Simulation summary

Compound & Symmetry & Case & Theory & Remark & Result & measured \\
\hline
cubic Y$_3$InO$_6$ & Ia-3 & - & r2SCAN & - & density ρ 5.47 g/cm^3; formation energy with respect to competing phases 30 meV per atom; crystal binding energy relative to isolated atoms 6.52 eV/atom & - \\
orthorhombic Cr$_2$SnTeO$_8$ & Cmmm & - & r2SCAN+U & - & formation energy -1.88 eV/atom & - \\
hexagonal Nb$_4$H$_3$Se$_2$S$_6$ & P6$_3$/mmc & - & LDA & - & density ρ 5.26 g/cm^3; formation energy with respect to competing phases 3 meV per atom; D(E$_F$) 0.27 per eV per atom & - \\
orthorhombic Sc$_2$AlB$_2$ (010) & Cmmm & - & r2SCAN & - & E$_{surf}$ 1.58 J/m² & - \\
orthorhombic TbWFe$_{11}$ & Imm2 & - & r2SCAN & - & density ρ 9.16 g/cm^3; formation energy with respect to competing phases 59 meV per atom; D(E$_F$) 0.62 per eV per atom & - \\
NaBa3O & Amm2 & (011) surface & r2SCAN & - & E$_{surf}$ 0.20 J/m² & - \\
double perovskite Sr$_2$NiMoO$_6$ & I4/m & - & r2SCAN+U, with HSE06's ε∞ & - & static dielectric constant 21.0 & - \\
orthorhombic Y$_2$Cr$_3$O$_{12}$ & Fddd & - & r2SCAN+U & - & shear modulus μ 31 GPa; Young's modulus E 82 GPa & - \\
In2Si2O7 & C2/m & - & HSE06 & - & computed minimum direct band gap 4.79 eV; computed E$_g$ (with SOC) 4.72 eV & - \\
cubic Sr$_4$Ta$_6$O$_{19}$ & I23 & - & HSE06 & - & computed minimum direct band gap 3.81 eV & - \\
orthorhombic BiScSe & Pnma & - & r2SCAN & - & bulk modulus K 42 GPa & - \\
tetragonal Nb$_5$Sb$_4$ & I4/m & - & r2SCAN+rVV10 & - & volume per atom 21.2 Å3/atom & volume = 21.02 Å³/atom (diffraction) \\
monoclinic LiNi$_2$Al$_8$ & P2$_1$/c & - & r2SCAN & - & density ρ 3.49 g/cm^3; crystal binding energy relative to isolated atoms 3.92 eV/atom; D(E$_F$) 0.24 per eV per atom & - \\
monoclinic MgBe$_2$Se$_3$ & Cc & - & r2SCAN+rVV10 & - & volume per atom 19.8 Å3/atom & - \\
monoclinic Sr$_2$SiO$_4$ & - & - & an optimally tuned hybrid with spin-orbit coupling & - & computed bandgap 7.82 eV & - \\
hexagonal SrGa$_{12}$O$_{19}$ & P6$_3$mc & - & Boltzmann equation in r2SCAN & - & proportion of κ$_L$ due to wave-like phonon tunnelling at room temperature (Boltzmann equation, r2SCAN) 36.83 %; mean relative phonon linewidth at room temperature (BTE, r2SCAN) 4.73 % & - \\
monoclinic InRuO$_4$ & P2/c & - & r2SCAN & - & maximum atomic magnetic moment μ$_{max}$ 1.40 μ_B; magnetization 0.00 T; E(lowest non-FM order) − E(FM) -82 meV per magnetic atom & - \\
monoclinic AlNbO4 & C2/m & - & r2SCAN, Reuss's bound at 300 K & - & bulk modulus in the Reuss approximation at room temperature from the r2SCAN meta-GGA 187.2 GPa & - \\
Ag2HgSiO4 & Fmm2 & - & HSE06 & - & computed minimum direct band gap 1.55 eV; computed E$_g$ (with SOC) 1.10 eV & - \\
TiVGeC & P63mc & (0001) surface & r2SCAN & - & E$_{surf}$ 2.39 J/m² & - \\
wurtzite MgTe & - & - & r2SCAN+rVV10 & without LO-TO splitting & top zone-centre optical mode 269 cm-1 & - \\
orthorhombic AgBiS & Pnma & - & r2SCAN+rVV10 & - & density ρ 6.99 g/cm^3; formation energy with respect to competing phases 175 meV per atom; crystal binding energy relative to isolated atoms 3.01 eV/atom & - \\
tetragonal ZnBe$_3$Se$_4$ & I-42m & temperature: 300 & r2SCAN & - & highest principal lattice thermal conductivity (LTC) at room temperature from an r2SCAN phonon BTE calculation 26.09 W/mK; average LTC at room temperature excluding isotope scattering, from r2SCAN Boltzmann transport calculations 29.59 W/mK; fractional four-phonon contribution to the inverse lifetime of heat-carrying phonons at room temperature from Boltzmann transport theory at the r2SCAN level 6.0 %; Λ at κ$_{cum}$/κ$_L$ = 0.5 (r2SCAN phonon BTE, 300 K) 188.1 nm; r2SCAN phonon thermal conductivity in the a direction at room temperature from Boltzmann transport theory 26.09 W/mK; b-axis lattice thermal conductivity at room temperature from the Boltzmann transport equation with r2SCAN 26.09 W/mK & - \\
2H-TaS$_2$ & - & wavelength: 800, thickness: 10 & r2SCAN & - & polarization-dependent reflectance difference (800 nm) 6 points & - \\
hexagonal LiCl & P6$_3$mc & start: r²SCAN & GW (G0W0 from r2SCAN) & - & computed bandgap 9.38 eV & LiCl (NaCl structure, Fm-3m): band gap = 9.5 eV (approximate value) \\
triclinic Co(SO$_4$)F & P-1 & - & r2SCAN+rVV10 & - & bulk modulus K 56 GPa & - \\
hexagonal Sc$_3$PdAl$_3$Si$_2$ & P-62m & - & r2SCAN & - & density ρ 4.09 g/cm^3; formation energy with respect to competing phases -47 meV per atom; crystal binding energy relative to isolated atoms 4.86 eV/atom; D(E$_F$) 0.40 per eV per atom & - \\
Ag2ZnSnS4 & I-42m & - & r2SCAN+rVV10, averaged at 300 K & - & ⟨m$_h$*⟩ 0.86 m_0 & - \\
hexagonal LaAuSn & P6$_3$mc & - & r2SCAN & - & hyperbolic bandwidth 0.00 eV; C* 8.8; L* 79; red–green coordinate a* 8; CIELAB yellow-blue coordinate b* 4; integrated solar absorptance A$_{sol}$ of an optically flat surface 45 % & - \\
benitoite-type BaTiSi$_3$O$_9$ & - & - & r2SCAN+rVV10 & - & formation energy -3.24 eV/atom & - \\
tetragonal Ca$_2$FeO$_3$Cl & P4/nmm & - & r2SCAN & - & bulk modulus K 66 GPa & - \\
kappa-Co$_3$AlC & Pm-3m & - & r2SCAN & - & shear modulus μ 123 GPa; Young's modulus E 311 GPa & - \\